Calculated properties

AgNaS<sub>4</sub>SnZn in I-4, #82; PET-OMAD-S (machine-learned potential); cell volume per atom 23.3 A^3/atom
ordered Mg<sub>0.25</sub>Hg<sub>0.5</sub>Zn<sub>0.25</sub>Se in R3m, #160; WC; cell volume per atom 26.4 A^3/atom
CrP<sub>2</sub>Se<sub>6</sub> in R3, #146, -3% biaxial strain in the (0001) plane; r2SCAN+rVV10; cell volume per atom 23.2 A^3/atom
C<sub>7</sub>Si<sub>9</sub> in R3m, #160; r2SCAN+rVV10; cell volume per atom 11.4 A^3/atom
AuInNi<sub>8</sub>Sn<sub>2</sub> in P3m1, #156, at 4 GPa; SevenNet-l3i5 (machine-learned potential); cell volume per atom 13.5 A^3/atom
InS<sub>3</sub>Si in P-31m, #162, +3% uniaxial strain along [1-100]; MACE-MPA-0+D3(BJ) (machine-learned potential); cell volume per atom 21.9 A^3/atom
Cd5ZnS4Te2 in P3m1; r²SCAN; cell volume per atom 27.3 A^3/atom
scheelite-type yttrium orthovanadate, +2.4% biaxial strain in the (100) plane; HSE; cell volume per atom 12.1 A^3/atom; vs expt.: unstrained YVO4 (I41/amd): volume 13.28 Å³/atom (diffraction)
Ca2LaGaCu2Se6 in Pm; GGA-PBEsol; cell volume per atom 23.0 A^3/atom
NbO<sub>6</sub>ScSr<sub>2</sub> in Fm-3m, #225; HSE; cell volume per atom 13.2 A^3/atom
neptunium trihydride (NpH<sub>3</sub>) in P-3m1, #164; MACE-MPA-0 (machine-learned potential) (remark: doubtful); cell volume per atom 9.9 A^3/atom
Cr<sub>3</sub>N<sub>7</sub>Ti<sub>2</sub>Zr<sub>2</sub> in R3m, #160; GGA-PBEsol; cell volume per atom 9.6 A^3/atom
CdTiTeO6 in P-31c; PET-MAD-S 1.6 (machine-learned potential); cell volume per atom 12.3 A^3/atom
fergusonite yttrium niobate; HISS; cell volume per atom 12.1 A^3/atom; vs expt.: volume 12.36 Å³/atom (diffraction)
Ge<sub>5</sub>Sr<sub>2</sub>Zn<sub>3</sub> in P-4m2, #115; r²SCAN; cell volume per atom 21.3 A^3/atom
Al<sub>2</sub>Au<sub>3</sub>GaTi<sub>3</sub>Zn<sub>3</sub> in P-1, #2, P-1 order with 67% unlike pairs; GGA-PBEsol; cell volume per atom 15.3 A^3/atom